Compound, Symmetry, System, experiment, Functional, Remark, net spin moment [μ_B/atom]
B₂Mn, No. 191, -, "saturation moment per atom 0.19 μB (per Mn atom, corrected for Mn3B4 impurity)", PBEsol, -, 0.00
O₃PrV, No. 221, -, -, HSE06, -, 0.80
CoNiO₂, No. 166, on the lattice of PtCoO2, -, vdW-DF, -, 0.21
Cd₂FeGeO₅, No. 129, -, -, PBE+U, -, 0.44
CrI2, P21, +4.5% biaxial strain in the (010) plane, -, PBE+D3(BJ), -, 0.00
FeNi₃, No. 166, "+2% biaxial strain in the (0001) plane, other dimensions held", unstrained FeNi3 (Pm-3m): saturation moment per atom 1.183 μB (magnetic induction), PBE, -, 1.11
BN₂V, No. 187, -, -, PBE, not the ground state, 0.45
full-Heusler AlCo₂Cr, -, -, "saturation moment per atom 0.375 μB (L2_1, polycrystal, annealed 1200 K, 24 h)", PBEsol, -, 0.75
CrN₃NbTi, No. 164, P-3m1 order with 0% unlike pairs, -, WC, -, 0.34
Fe2CoPd, P4/mmm, -, -, PBEsol, -, 1.89
Co3Ni5B4, Amm2, -3% biaxial strain in the (001) plane, -, PBEsol, -, 0.14
NaEuZn2, P4/mmm, at 2 GPa, -, WC, -, 0.00
O₆Pb₂RuZr, No. 123, -, -, r2SCAN, -, 0.20
Nb₂O₈VW, No. 12, "+1.6% biaxial strain in the (100) plane, other dimensions held", -, revPBE, not the ground state, 0.21
D03-ordered AlFe₃, -, -, saturation moment per atom 1.3 μB, RPBE, -, 1.57
RhCo, R-3m, -, -, PBEsol, doubtful, 1.02
CuWO4, P-1, +3% biaxial strain in the (010) plane, -, PBE, doubtful, 0.17
fcc Ni, -, -, saturation moment per atom 0.616 μB (near 0 K), r2SCAN, -, 0.70
Cu₂FeSb₂W, No. 99, "+4.5% uniaxial strain along [110], other dimensions held", -, PBEsol, -, 0.00
CrNa₃O₈V₃, No. 12, -, -, r2SCAN, -, 0.12
CsMo₂O₈V, No. 164, at 4 GPa, -, PW91, -, 0.17
FeCdIn8, C222, -, -, PBE, -, 0.17
MnFeAl2Sn2, P-4m2, -3.6% biaxial strain in the (001) plane, -, LDA, -, 0.41
NbO₆RuSr₂, No. 127, -, -, HSEsol, -, 0.11